First-principles data

Ga2LaTi2 (I4/mmm, no. 139) was studied in r²SCAN (remark: without LO-TO splitting), where its top zone-centre optical mode equals 225 1/cm.
Within HSE06, GaNi2Pd (P4/mmm, no. 123) (biaxially strained by +1.6% in the (110) plane, cell otherwise fixed) (remark: doubtful: it relaxed to a cell whose proportions differ from the given one's by over 8%) is found to have a calculated bandgap of 0.00 eV.
ordered In0.5Ga0.5P0.25As0.75 (Pmm2, no. 25) was studied in LDA (remark: without LO-TO splitting), where its top zone-centre optical mode equals 333 1/cm.
Within PET-MAD-S 1.6 (machine-learned potential), Pb6S3SnTe4 (Cm, no. 8) is found to have a min. optical phonon freq. at Γ (imag. as negative) of 15.94 1/cm.
Within PBEsol, Nb2Si (I4/mcm) is found to have a phonon resistivity ρph perpendicular to c at T = 300 K of 50.96 uOhm cm, an e-ph resistivity at 300 K (I ∥ c) of 28.63 uOhm cm, an electron-phonon coupling parameter of 0.366 and an electronic mean free path at T = 300 K of 4.704 nm.
AuBiOTe (Cmme, no. 67) was studied in PBEsol (remark: without LO-TO splitting), where its top zone-centre optical mode equals 369 1/cm.
Within r²SCAN+rVV10, ordered GaTe0.5S0.5 (R3m, no. 160) (at p = 2 GPa) is found to have a V/N of 24.5 Å^3/atom.
Within r²SCAN, Al3Au4Ca (P4/mmm, no. 123) is found to have a formation energy per atom of -0.41 eV atom⁻¹.
Within LDA, In4HgSeTe2 (P2/m) (at 2 GPa) is found to have an average DOS within approximately ±0.2 eV of the Fermi level of 0.397 states/eV per atom.
Within HSE06, LaMg (Cmcm) (on the lattice of LaIn) is found to have an average DOS within approximately ±0.2 eV of the Fermi level of 1.595 states/eV per atom and an average band velocity magnitude at EF of 2.629 10⁵ m/s.
Within SCAN+rVV10, PtS4Se4Sn3 (P3m1, no. 156) (remark: doubtful: the cell isn't fully relaxed) is found to have a V/N of 23.4 Å^3/atom.
Within rVV10, InS3Si (C2/m, no. 12) is found to have a V/N of 22.9 Å^3/atom.
Cs4Li4PoTe3 (I4mm, no. 107) was studied in PBEsol, where its V/N equals 34.5 Å^3/atom.
Within r²SCAN, CaSc2TiO6 (R-3) (remark: doubtful) is found to have a mh* (harmonic average over directions) of 1.187 m₀.
ordered Ga0.5Al0.5As0.5Sb0.5 (Pmm2, no. 25) (under biaxial strain of -2.4% in the (001) plane) was studied in HSE06, where its calculated Eg (direct) equals 1.051 eV.
Within SevenNet-l3i5 (machine-learned potential), Ba4O12PbZr3 (Im-3m, no. 229) is found to have a min. optical phonon freq. at Γ (imag. as negative) of 27.53 1/cm.
scheelite NbO4Y was studied in SevenNet-l3i5 (machine-learned potential), where its V/N equals 12.9 Å^3/atom. In the lab, NbO4Y (C2/c) shows a volume of 12.36 Å³/atom (diffraction).
ordered GaAs0.5Sb0.5 (Pmn2_1, no. 31) was studied in HSE06, where its calculated bandgap equals 0.73 eV. Measurements on GaAs0.5Sb0.5 (alloy, F-43m) find a band gap of 0.81 eV.
Within PBEsol, GaMn4Si4Zn3 (Amm2, no. 38) is found to have a formation energy per atom of -0.16 eV atom⁻¹.
Within r²SCAN, Ca4Zr3PbO12 (Im-3m) is found to have a formation energy per atom of -2.97 eV atom⁻¹.
Within r²SCAN, AlBiGaP (P-4m2, no. 115) (remark: without LO-TO splitting) is found to have a top zone-centre optical mode of 385 1/cm.
AsO3Y (R3m, no. 160) was studied in PBEsol, where its C13 equals 51.17 GPa, its C33 equals 62.93 GPa, its C44 equals 18.86 GPa, its ν (Hill average) equals 0.366, its polycrystalline longitudinal elastic wave velocity vl equals 4.973 km/s and its transverse sound velocity vt of the polycrystalline aggregate equals 2.283 km/s.
AlKO4Sn (I-4, no. 82) was studied in PBEsol, where its formation energy per atom equals -2.08 eV atom⁻¹.
Within N12, F6GaHgRb (P312, no. 149) is found to have a calculated bandgap of 3.56 eV.
Within r²SCAN, MoO12Y6 (R-3, no. 148) is found to have a V/N of 13.5 Å^3/atom.
MoNb3S8 (R3m, no. 160) (under biaxial strain of -1.5% in the (0001) plane) was studied in rVV10, where its V/N equals 19.1 Å^3/atom.
Within r²SCAN+rVV10, AlBCr2 (P6_3/mmc, no. 194) is found to have a V/N of 11.2 Å^3/atom.
Within PET-OMAD-S+D3(BJ) (machine-learned potential), SnHfSi2O8 (P2/m) is found to have a min. optical phonon freq. at Γ (imag. as negative) of 112.1 1/cm.
Within LDA, SnSi4C (Imm2) (at 4 GPa) (remark: without LO-TO splitting) is found to have a top zone-centre optical mode of 586 1/cm.
Within vdW-DF-cx, Au2CaIn (P4/mmm, no. 123) is found to have an average DOS within approximately ±0.2 eV of the Fermi level of 0.352 states/eV per atom, an average band velocity magnitude at EF of 9.049 10⁵ m/s, a shear modulus (VRH average) of 28.94 GPa, a VRH Young's modulus of 77.08 GPa, a C11 of 117.4 GPa and a C12 of 44.93 GPa.
Within GAM, IrRbSe2 (R-3m, no. 166) is found to have a V/N of 25.3 Å^3/atom.
Ga2PdY (R-3m, no. 166) was studied in r²SCAN, where its phonon resistivity ρph perpendicular to c at T = 300 K equals 22.53 uOhm cm, its e-ph resistivity at 300 K (I ∥ c) equals 62.50 uOhm cm, its electron-phonon coupling parameter equals 0.521 and its electronic mean free path at T = 300 K equals 5.798 nm.